Calculated properties

| Crystal | Symmetry | System | Method | Mean atomic volume [A^3/atom] | experiment |
|---|---|---|---|---|---|
| thortveitite-type indium disilicate | - | - | r2SCAN | 12.0 | volume 11.89 Å³/atom (300 K, diffraction) |
| Ti₂SiAsTe₂ | P-4m2 | - | LDA | 19.9 | - |
| MgCdAgInS4 | Cm | - | r2SCAN | 24.3 | - |
| NiLiO₆I | P312 | - | PBEsol+U | 10.8 | - |
| Cr₃Ge | Pm-3n | -0.5% strain applied along the [111] axis | r2SCAN | 11.7 | - |
| Y₄PbCaO₈ | F-43m | - | LDA | 15.6 | - |
| Pt₂LaP | Cmmm | - | MACE-MPA-0 (machine-learned potential) | 19.6 | - |
| TaGeW₂Si₂ | Amm2 | at p = 10 GPa | r2SCAN | 14.4 | - |
| rock-salt indium(III) arsenide | Fm-3m | at p = 3 GPa | r2SCAN | 22.1 | InAs (F-43m) at ambient pressure: volume 27.79 Å³/atom (diffraction) |
| Ga₂Au₂Sr | P4/nmm | at p = 1 GPa | HSE06 | 21.4 | - |
| HfAl₂BaO₆ | R-3 | - | PBEsol | 14.2 | - |
| CuCo₂Zr₂ | C2/c | - | HISS | 15.4 | - |